{"compound": "(11-20) trigonal CdHgS2 surface", "space_group": "P3m1", "system": "4.2-Å-thick slab", "method": "HSE06@PBE", "calculated band gap [eV]": 2.78}
{"compound": "Ag", "space_group": "Fm-3m", "system": "(001) surface, 6.1 Å film", "method": "SCC-DFTB (tight binding)", "calculated band gap [eV]": 0.00, "expt.": "bulk Ag (Fm-3m): band gap = 0 eV (a metal, no gap)"}
{"compound": "orthorhombic Sn3ZnO4", "space_group": "Pmm2", "system": "2D sheet, 1 layer thick", "method": "DFT-LDA", "remark": "doubtful: it relaxed to a cell whose proportions differ from the given one's by over 8%", "calculated band gap [eV]": 2.68}
{"compound": "Hf4S4TeSe3", "system": "sheet", "method": "DFT (PBEsol)", "calculated band gap [eV]": 0.30}
{"compound": "orthorhombic Nb2SC", "space_group": "Imm2", "method": "BLYP", "calculated band gap [eV]": 0.00, "expt.": "Nb2SC (Tm2SC type): band gap = 0 eV (a metal, no gap)"}
{"compound": "orthorhombic Ta2O5", "space_group": "Cmmm", "method": "PBE0@PBE", "calculated band gap [eV]": 4.60, "expt.": "Ta2O5 (Amm2): band gap = 4.0 eV (powder, diffuse reflectance)"}
{"compound": "orthorhombic WMoSTe3", "space_group": "Pmc21", "system": "2D sheet, 1 layer thick", "method": "vdW-DF-C09", "calculated band gap [eV]": 1.07}
{"compound": "(11-20) wurtzite InP surface", "system": "4.2-Å-thick slab", "method": "DFT (PBE)", "calculated band gap [eV]": 2.05, "expt.": "InP (P63mc): band gap = 1.42 eV (nanostructure, 300 K, photoluminescence)"}
{"compound": "6R-PbI2", "system": "2D sheet, 4-layer", "method": "rev-vdW-DF2", "calculated band gap [eV]": 2.23, "expt.": "PbI2 (P63mc): optical gap = 2.58 eV (nanostructure, 3 layers, 3 nm, 4 K, exciton photoluminescence peak wavelength)"}
{"compound": "Ru2CoSn", "space_group": "Fm-3m", "system": "(110) surface, 4.3 Å film", "method": "DFT (PBE)", "calculated band gap [eV]": 0.00}
{"compound": "(100) orthorhombic TaVN2 surface", "space_group": "Imm2", "system": "7.2-Å-thick slab", "method": "DFT (PBEsol)", "calculated band gap [eV]": 0.00}
{"compound": "hexagonal Ti3Co3Si2Ge", "space_group": "P-6", "method": "LDA (VWN)", "calculated band gap [eV]": 0.00}
{"compound": "A15 Nb3Pt", "space_group": "Pm-3n", "method": "DFT (PBE)", "calculated band gap [eV]": 0.00, "expt.": "band gap = 0 eV (A15, a metal, no gap)"}
{"compound": "(001) monoclinic OsSbS surface", "space_group": "P21/c", "system": "8.7-Å-thick slab", "method": "HSE06 hybrid DFT", "calculated band gap [eV]": 0.00, "expt.": "bulk OsSbS (P21/c): band gap = 1.2 eV (thermal gap, from data above 700 K, resistivity vs temperature)"}
{"compound": "monoclinic Sb2S3", "space_group": "C2/m", "method": "HSE03", "calculated band gap [eV]": 1.23, "expt.": "Sb2S3 (antimonite, Pnma): band gap = 1.7 eV"}
{"compound": "Sn", "system": "thin (100)-oriented layer, approximately 12 Å thick", "method": "DFT (PBEsol)", "calculated band gap [eV]": 0.00}
{"compound": "rhombohedral PbSnSSe", "space_group": "R3m", "method": "PBE0@PBE", "remark": "doubtful: the gap is so narrow that the bands may be crossed or inverted", "calculated band gap [eV]": 0.06}
{"compound": "Zn3Tl3Al2GaO12", "space_group": "Cm", "method": "RPBE+U", "calculated band gap [eV]": 0.91}
{"compound": "Hf2ReS3Se3", "system": "2D sheet", "method": "DFT-LDA", "calculated band gap [eV]": 0.00}
{"compound": "(0001) hexagonal MoRu3 surface", "space_group": "P63/mmc", "system": "10.7-Å-thick slab", "method": "DFT (PBE)", "calculated band gap [eV]": 0.00}
{"compound": "(11-20) trigonal BiYO3 surface", "space_group": "P3m1", "system": "7.5-Å-thick slab", "method": "HSE06@PBE", "calculated band gap [eV]": 3.78, "expt.": "BiYO3 (defective fluorite-type cubic, Fm-3m): smallest direct gap = 3.6 eV (film, spectroscopic ellipsometry and optical transmission)"}
{"compound": "trigonal ScAlN2", "space_group": "P3m1", "method": "WC", "calculated band gap [eV]": 3.27}
{"compound": "(110) orthorhombic Pb2SeTe surface", "space_group": "Pmc21", "system": "9.5-Å-thick slab", "method": "DFT (PBE)", "calculated band gap [eV]": 0.44, "expt.": "bulk PbSe0.5Te0.5 (alloy, Fm-3m): band gap = 0.3 eV (300 K, optical gap)"}
{"compound": "(100) orthorhombic PdNiGeSi surface", "space_group": "Pmn21", "system": "8.4-Å-thick slab", "method": "DFT (PBE)", "calculated band gap [eV]": 0.00}
{"compound": "LuAsS4", "space_group": "I41/amd", "method": "vdW-DF-C09", "calculated band gap [eV]": 0.00}
{"compound": "AlSe", "system": "2D sheet", "method": "PBE0@PBE", "calculated band gap [eV]": 3.40}
{"compound": "Ge3Si", "space_group": "Cm", "method": "GFN1-xTB (tight binding)", "calculated band gap [eV]": 0.21}
{"compound": "monoclinic Zr2Sn2S5Se3", "space_group": "Pm", "system": "2D sheet, 2-layer", "method": "DFT-LDA", "calculated band gap [eV]": 0.00}
{"compound": "tetragonal In2SbBi", "space_group": "P4mm", "system": "2D sheet, 4-layer", "method": "DFT-LDA", "calculated band gap [eV]": 0.00}
{"compound": "(0001) hexagonal MoPb2 surface", "space_group": "P6422", "system": "10.1-Å-thick slab", "method": "HSE06 hybrid DFT", "calculated band gap [eV]": 0.00}
{"compound": "WMoS2Te2", "space_group": "Cm", "system": "sheet, 1 layer", "method": "GLLB-SC", "calculated band gap [eV]": 1.83}
{"compound": "orthorhombic RuPdGe2", "space_group": "Pmn21", "method": "LAK", "calculated band gap [eV]": 0.00}